First-principles data

Ba2LaNbO6 (space group C2/m), uniaxially strained by -1% along [010] / GGA-PBEsol / static dielectric constant 46.3 [observed: unstrained Ba2LaNbO6 (C2/m): static permittivity 45 (Hakki-Coleman resonator)]
BaGeAs2O8 (space group C2/m) / vdW-DF-cx / formation energy -1.82 eV per atom